crystal	space group	system	measured	method	remark	theoretical band-gap energy [eV]
NaAcSbH	P$\bar{6}$m2	uniaxial [0001] strain of +2%	-	DSH+SOC	-	1.47
ordered Mg$_{0.2}$Cd$_{0.8}$O	I4/m	+2% (100) biaxial strain	-	HSE06	-	1.26
Na$_2$ZnSiS$_2$Se$_2$	Fmm2	+2.4% (010) biaxial strain	-	SCAN0	-	2.96
Ba4Sb2O	I4mm	on the lattice of Sr4Sb2O	-	LC-ωPBE	-	4.87
Zr2Mg3Ge	Pmm2	-	-	HSE12s	-	0.00
Ba$_2$SrCu$_6$Al$_3$	C2/m	-	-	LDA	-	0.00
Ag2CdGeTe4	I-42m	-	-	PBE0	-	1.18
Ga$_3$BN$_2$P$_2$	P$\bar{4}$m2	in the unit cell of Al$_3$BN$_2$P$_2$	-	LDA	-	0.42
HfTaMoRu	P4mm	-	-	PBEsol	-	0.00
LaBiO2S	I4mm	-	-	HSE06	-	2.74
Be$_2$HgSSe$_2$	Cmc2$_1$	-	-	HSE06	-	2.81
Be2Cd2SeTe3	Fmm2	-	-	HSE06	-	2.18
V$_4$GaC$_2$P	P$\bar{6}$m2	-	-	PBEsol	-	0.00
ordered W$_{0.5}$Mo$_{0.5}$GeSi	Amm2	-	-	r2SCAN	-	0.00
Ga$_2$BiSbS$_8$	Cmmm	-	-	optB86b-vdW	-	0.00
Ti3Ir2Pt	P4/mmm	+1.2% biaxial strain in the (001) plane	-	PBEsol	-	0.00
LuAu4	I4/mmm	-	-	mBEEF	-	0.00
MgY$_2$O$_4$	Cmcm	-	-	HSE06	-	4.85
TiSnPtS$_6$	R3	at 2 GPa	-	r2SCAN0	-	2.00
monoclinic wolframite ScNbO$_4$	-	-	band gap 4.8 eV (monoclinic wolframite-type, powder, UV-vis diffuse reflectance)	vdW-DF	-	3.49
ordered Hf$_{0.5}$Zr$_{0.5}$S$_{0.75}$Se$_{1.25}$	P3m1	-	-	HISS	-	1.27
Sr$_2$Rh$_3$Zn	R$\bar{3}$m	in the unit cell of La$_2$Rh$_3$Zn	-	HSEsol	-	0.00
Li$_2$HF	C2/m	-	-	optB88-vdW	-	5.39
KRhSe$_2$	R3m	-	-	HSE06	-	1.77
Hf2PTe2	C2/m	-	-	HSE06+D3(BJ)	-	0.00
Sc$_3$Ir$_2$Sn	P4/mmm	-	-	HSE06	-	0.00
MgGdPtGe$_2$	I$\bar{4}$m2	-	-	LDA+U	-	0.00
MgZn4Se5	I-4m2	-3% biaxial strain in the (001) plane	-	vdW-DF2	-	0.89
ScRhCu$_4$	F$\bar{4}$3m	in the unit cell of TiRhCu$_4$	-	HSE06	-	0.00
PbS$_2$	P6$_3$mc	-	-	LDA	doubtful: the gap is so narrow that the bands may be crossed or inverted	0.03
Cs$_2$NaInI$_4$	P2/m	+3% (001) biaxial strain	-	mBJ	-	3.46
B27 TiSi	-	+0.8% (100) biaxial strain	unstrained TiSi (Pnma): band gap 0 eV (metallic, no gap)	HSE06	-	0.00